Simulation summary

CsCdAs (P4/nmm) by PET-OMAD-S (machine-learned potential) => volume per atom 30.5 A^3/atom
Ag₂Al₄Cu₃Ti (Cm, monoclinic) by r2SCAN+D3(BJ)-ATM => volume per atom 15.0 A^3/atom
Ag₂AlGaTe₄ (Pc, monoclinic) by DFT-r2SCAN => volume per atom 31.0 A^3/atom
Ag₃Ni₂O₆Pt (C2/m, monoclinic) by DFT-r2SCAN => volume per atom 12.2 A^3/atom
Cr₂Pd₅Pt (I4/mmm, tetragonal) by DFT-r2SCAN (remark: not the ground state) => volume per atom 14.7 A^3/atom
Ta2CN (Cmc21) by r2SCAN+rVV10 => volume per atom 11.0 A^3/atom
Zn3Al (P4/mmm) by MACE-MPA-0 (machine-learned potential) => volume per atom 15.6 A^3/atom
Cd₂Hg₃S₂Te₆Zn₃ (C2, monoclinic) by SevenNet-0 (machine-learned potential) => volume per atom 31.2 A^3/atom
BrClTi (Cm, monoclinic) by r2SCAN+D3(BJ) => volume per atom 20.9 A^3/atom
Cs₂LiSb (Cmcm, orthorhombic) by DFT-r2SCAN => volume per atom 44.0 A^3/atom
Y2IrNi (P21/m) by DFT-r2SCAN => volume per atom 20.8 A^3/atom
Sr3CaFePtO8 (Amm2) by DFT-PBEsol => volume per atom 13.1 A^3/atom
Cs3Rb2I5 (C2/m) by DFT-PBEsol => volume per atom 52.8 A^3/atom
Ag₇Cu₂ (R3̄, rhombohedral) by PET-OMat-S (machine-learned potential) => volume per atom 16.6 A^3/atom
HfO₄V (P2₁/c, monoclinic) by CHGNet 0.3.0 (machine-learned potential) => volume per atom 10.9 A^3/atom
Ca₂N₂P₂SnZr (P2/m, monoclinic) by DFT-r2SCAN => volume per atom 18.0 A^3/atom
IrTaZn₂ (F4̄3m, cubic) by PET-MAD-S 1.6+D3(BJ) (machine-learned potential) => volume per atom 14.6 A^3/atom
AlBr₄Ni₃Te₄ (P1, triclinic) by rev-vdW-DF2 => volume per atom 23.8 A^3/atom
CoB (Cmcm) by SevenNet-l3i5 (machine-learned potential) => volume per atom 7.8 A^3/atom; vs expt.: CoB (Pnma): volume 7.86 Å³/atom (diffraction)
HfP₂Pd₂ (P3̄m1, trigonal) by r2SCAN-L => volume per atom 16.5 A^3/atom
AgO₃PSZn (P1, triclinic) by DFT-PBEsol => volume per atom 15.7 A^3/atom
CuNb₁₀Rh (C2/m, monoclinic) by r2SCAN+SOC => volume per atom 17.1 A^3/atom
Cd2HgSTe2 (I-4m2) by DFT-r2SCAN => volume per atom 31.8 A^3/atom
C₃HfN₂Y₄ (Cm, monoclinic) by DFT-PBEsol => volume per atom 14.4 A^3/atom
Ge₂MgNa₄Se₆ (C2, monoclinic) by DFT-r2SCAN => volume per atom 24.2 A^3/atom
H₄K₂Mg (I4/mmm, tetragonal) by SevenNet-l3i5 (machine-learned potential) => volume per atom 15.9 A^3/atom; vs expt.: volume 15.82 Å³/atom (diffraction)
BiGa₃ (P6₃/mmc, hexagonal) by DFT-PBEsol => volume per atom 21.8 A^3/atom
Ba₂F₆Ni (P3̄m1, trigonal) by DFT-HSE06 => volume per atom 14.5 A^3/atom
Heusler Ag₂ErIn by DFT-r2SCAN => volume per atom 20.8 A^3/atom; vs expt.: volume 20.37 Å³/atom (diffraction)
Cd₅S₄Te (I4̄m2, tetragonal) by PET-MAD-S 1.6 (machine-learned potential) => volume per atom 27.1 A^3/atom
Hf2Zr4Pt3AuNi2Al6 (Cm) by DFT-r2SCAN => volume per atom 17.1 A^3/atom
hcp Pd (P6₃/mmc, hexagonal) by DFT-PBEsol => volume per atom 14.6 A^3/atom; vs expt.: Pd (Fm-3m): volume 14.71 Å³/atom (diffraction)